Calculated properties

CoMn in Pm-3m / PBEsol / N(E) within ~0.2 eV of EF 0.909 states/eV per atom / average Fermi velocity 2.959 10⁵ m/s / near-EF spin polarization 80.34 % / maximum local spin moment 2.733 Bohr magnetons
α-Li2O / PBEsol / lattice parameter a 4.586 Å / density 2.058 g/cc / mean nearest-neighbor separation 1.986 Å; vs expt.: a = 4.628 Å (antifluorite), density = 2.013 g/cm³ (298 K)
GaBNAs in P-6m2, at 2 GPa / PBEsol+D3(BJ) (remark: doubtful: it relaxed to a cell whose proportions differ from the given one's by over 8%) / V/N 15 A^3/atom
Mg2CdZnSe4 in R-3m / MACE-MPA-0 (machine-learned potential) / modulus of rigidity (Hill average) 27.40 GPa / Hill-averaged Young's modulus 71.86 GPa / single-crystal elastic constant C11 102.0 GPa / single-crystal elastic constant C12 48.18 GPa / single-crystal elastic constant C13 40.36 GPa / single-crystal elastic constant C33 109.4 GPa
Sb2AsPO10 in C2, -2.25% uniaxial strain along [001] / revPBE+D3(BJ) / electron band mass 0.56 m_0
GeC in P6_3/mmc / PBE+D3(BJ) / calculated electronic band gap 1.0 eV
α-Sn in Fd-3m / GFN1-xTB (tight binding) / V/N 34 A^3/atom; vs expt.: volume = 34.19 Å³/atom (diffraction)
AuNiSn2 in P-3m1 / vdW-DF / N(E) within ~0.2 eV of EF 0.534 states/eV per atom / average Fermi velocity 6.565 10⁵ m/s
pyrite-type TiO2 in Pa-3 / PBEsol / Poisson's ratio (Voigt–Reuss–Hill average) 0.319 / vL (polycrystal) 9.308 km s⁻¹ / polycrystalline transverse sound velocity 4.794 km s⁻¹ / elastic Debye temperature θD 754.7 K; vs expt.: TiO2 (P42/mnm): longitudinal speed of sound = 9.26 km/s (Voigt-Reuss-Hill average of measured elastic constants); TiO2 (phase not stated): Debye temperature = 778 K (calorimetric); TiO2 (rutile, P42/mnm): transverse speed of sound = 5.04 km/s; TiO2 (tetragonal): Poisson's ratio = 0.268 (polycrystal, 293 K)
Zn4S2TeSe in P-4m2 / PBEsol / density 5.009 g/cc / mean nearest-neighbor separation 2.394 Å / lattice parameter a 3.976 Å / c lattice constant 22.32 Å / mean bond length between the Zn site and its 4 nearest neighbours 2.432 Å
rock-salt BaS in Fm-3m / PET-OMAD-S (machine-learned potential) (remark: without LO-TO splitting) / highest phonon wavenumber at q = 0 (without LO–TO splitting) 143 cm^-1; vs expt.: highest zone-centre phonon = 150 cm⁻¹ (infrared reflection TO mode)
Mg3Zn3S5Se in P3m1, -1.5% uniaxial strain along [11-20] / LAK / electron band mass 0.26 m_0
Al2NP in R3m / PET-OMat-S (machine-learned potential) / V/N 15 A^3/atom
BiNbCl8 in C2/m / PBE+D3(BJ) / E_f -1.2 eV/atom
In4Te2SeS in Pm / MACE-MPA-0+D3(BJ) (machine-learned potential) (remark: without LO-TO splitting) / highest phonon wavenumber at q = 0 (without LO–TO splitting) 252 cm^-1
Hf2Ti3N5 in C2/m, -2.4% biaxial strain in the (001) plane / SevenNet-0 (machine-learned potential) / V/N 10 A^3/atom
ZrTiO4 in Cmmm, +2% biaxial strain in the (001) plane / r2SCAN / orientationally averaged effective hole mass (harmonic average) 2.559 m_0
Hf2NSe in Pmm2 / PBE / V/N 16 A^3/atom
Bi3Te2S in P-3m1 / PBE+D4 / calculated electronic band gap 0.0 eV
InGaSSe, sheet, +4.8% uniaxial strain in its plane, at right angles to a shortest lattice vector / PBE / mean nearest-neighbor separation 2.535 Å / thickness excluding van der Waals radii 4.973 Å / shortest S nearest-neighbour distance 2.437 Å / longest S–neighbour distance in the first coordination sphere 2.511 Å / in-plane strain perpendicular to the loading direction -1.012 %
BaSrHf2O6 in Imm2 / LDA (remark: doubtful) / orientationally averaged effective hole mass (harmonic average) 2.174 m_0
YNbO4 in Pmc2_1 / MACE-MPA-0 (machine-learned potential) / bulk modulus 120 GPa
fluorite-type PtSn2, -0.8% biaxial strain in the (001) plane / PBEsol / density 10.76 g/cc / mean nearest-neighbor separation 2.788 Å / shortest Sn nearest-neighbour distance 2.788 Å / longest Sn–neighbour distance in the first coordination sphere 2.788 Å / perpendicular strain ε⊥ along the (001) normal 0.999 %
W2MoO9 in P-3m1 / CHGNet 0.3.0 (machine-learned potential) / modulus of rigidity (Hill average) 88.53 GPa / Hill-averaged Young's modulus 229.9 GPa / single-crystal elastic constant C11 302.0 GPa / single-crystal elastic constant C12 108.0 GPa / single-crystal elastic constant C13 159.1 GPa / single-crystal elastic constant C33 254.9 GPa
Ca2CdNiO6 in P4/mmm / PBEsol / N(E) within ~0.2 eV of EF 0.675 states/eV per atom / near-EF spin polarization -61.95 %
Eu3TlAs3 in Pnma / PBE+U / net magnetization 3.0 μ_B/atom
hexagonal diamond Si, +2.4% uniaxial strain along [1-100], other dimensions held / GW (G₀W₀@PBE) / calculated smallest direct gap 1.327 eV; vs expt.: unstrained Si (phase not stated): smallest direct gap = 3.4 eV (4.2 K, at the Γ point)
Gd3In4Si in I4/mcm / PBE+U / V/N 26 A^3/atom
Zr2Ti3N5 in C2/m, +1.5% biaxial strain in the (001) plane / PBE / lattice parameter a 10.49 Å / lattice parameter b 3.155 Å / c lattice constant 7.601 Å / density 6.033 g/cc / mean nearest-neighbor separation 2.148 Å / shortest Ti nearest-neighbour distance 2.126 Å
InGaNAs in R3m / PET-OMat-S (machine-learned potential) / bulk modulus 80 GPa
WMoSe4, sheet, +2.4% uniaxial strain along a shortest lattice vector, other dimensions held / PBEsol / E(ε) − E(0) 6.228 meV per atom / uniaxial stress as force per unit width (positive for tension) 2.687 N/m
BiSeI in Pnma / PBE+D3(BJ) / V/N 32 A^3/atom; vs expt.: volume = 32.34 Å³/atom (293 K, diffraction)